Computed values

As measured, unstrained BaZrO3 (perovskite, Pm-3m) has a band gap of 5.0 eV (powder, optical spectroscopy). Within GW (G0W0@HSE06), cubic barium zirconate in Pm-3m, #221 ([001] axis strained uniaxially by -2%) is found to have a calculated energy band gap of 5.1 eV. Rb₂ZnGeS₄ in I-42m, #121 was studied in rSCAN, where its E_form equals -1.0 eV atom⁻¹.